Calculated properties

Measurements on LiH (Fm-3m) find a volume of 8.45 Å³/atom (diffraction). Calculations on lithium hydride (LiH) (#225) with DFT-PBEsol yield a volume of 7.8 Å³ per atom. Measurements on GaP (F-43m) find a volume of 20.24 Å³/atom (diffraction). Calculations on 3C-gallium(III) phosphide with DFT-PBE yield a volume of 20.9 Å³ per atom.